Calculated properties

At the r²SCAN level, Zn₃MgO₄ (space group No. 215) (under an applied pressure of 8 GPa) shows an average κL at 300 K of 29.82 W/(m K) and an average lattice thermal conductivity of the isotopically pure crystal at 300 K of 32.99 W/(m K). At the r²SCAN level, NiHg (space group No. 221) (-0.75% (001) biaxial strain) shows a volume of 15 Å^3/atom. When unstrained NiHg (P4/mmm) is measured, the volume is 13.99 Å³/atom (diffraction). At the r²SCAN level, KCsH₂ (space group No. 160) shows a volume of 27 Å^3/atom. According to PET-OMAD-S (machine-learned potential), Zn₃Ba₂Si (space group No. 187) has a bulk modulus B0 of 39 GPa. According to r²SCAN, FeTi₄ (space group No. 87) (under an applied pressure of 12 GPa) has an a-axis lattice constant of 6.958 Å, a lattice parameter c of 2.931 Å, a ρ_calc of 5.789 g/cc, a mean NN distance of 2.500 Å, a min. Ti–1NN distance of 2.500 Å and a longest Ti bond length in the first coordination shell of 2.931 Å. At the PET-OMAD-S (machine-learned potential) level, BiCu₃S₄ (space group No. 215) shows a G_VRH of 12.00 GPa, a Hill-averaged Young's modulus of 34.19 GPa, an elastic stiffness constant C11 of 88.46 GPa, an elastic stiffness constant C12 of 68.77 GPa, an elastic stiffness constant C44 of 13.70 GPa and a Poisson's ratio (Voigt–Reuss–Hill average) of 0.424. According to r²SCAN, hexagonal-diamond Ge (space group No. 194) (under uniaxial strain of +1.5% in the [11̄00] direction) has a strain-induced change in total energy of 1.707 meV/atom and a uniaxial stress (tension positive) of 1.854 GPa. At the GGA-PBEsol level, ZnMgLi₂N₂ (space group No. 160) (shear strain of +1.5% between the [112̄0] and [11̄00] directions) shows a strain-induced change in total energy of 0.603 meV/atom and a shear stress of 1.306 GPa.